Calculated properties

compound; symmetry; system; theory; computed band gap [eV]; lab value
PdGeS2Te; C2/m; -; DSH; 1.82; -
tetragonal Pd4Ti3; I4/mmm; -; HSE06; 0.00; -
tetragonal Nb8Rh (110); I4/mmm; 20.5 Å film; r2SCAN; 0.00; -
tetragonal MoNi2Ti3 (110); P4/mmm; 6.6 Å film; HSE06; 0.00; -
tetragonal BaBiCu (110); I41md; 8.3 Å film; HSE06; 0.76; -
chalcopyrite ZnSnAs2; I-42d; -; HSEsol; 0.77; band gap = 0.59 eV (single crystal)
monoclinic AsP5Y6 (010); C2/m; 11.9 Å film; HSEsol; 0.00; -
tetragonal CGe2Mn2Zr2 (100); I4/mmm; 5.7 Å film; HSE03; 0.00; -
ZrSSe; Cm; -; HSE06+D3; 1.26; ZrSSe (alloy, P-3m1): band gap = 1.32 eV (optical absorption)
hexagonal Bi2GaHf6 (10-10); P-62m; 19.7 Å film; HSE12s; 0.00; -
TaMo2C; -; (11-20) film, about 8 Å thick (on the ordered crystal's own axes), with W for the outermost Mo; PBEsol; 0.00; -
tetragonal Rh2Zn (001); I4/mmm; 5.5 Å film; r2SCAN+rVV10; 0.00; -